DFT results

[HSE06] Li₂MgGeO₄ [#7]: calculated E_gap = 5.90 eV; vs experiment: Li2MgGeO4 (orthorhombic Pmn2_1, Pmn21): band gap = 5.47 eV (powder, 300 K, diffuse reflectance spectroscopy)
[HSE06] ordered Ga₀.₅Al₀.₅N [#26]: calculated E_gap = 4.38 eV
[HSE06] KBaP₃O₉ [#2]: calculated E_gap = 7.46 eV
[r2SCAN+rVV10] Ni₅Si [#65]: calculated E_gap = 0.00 eV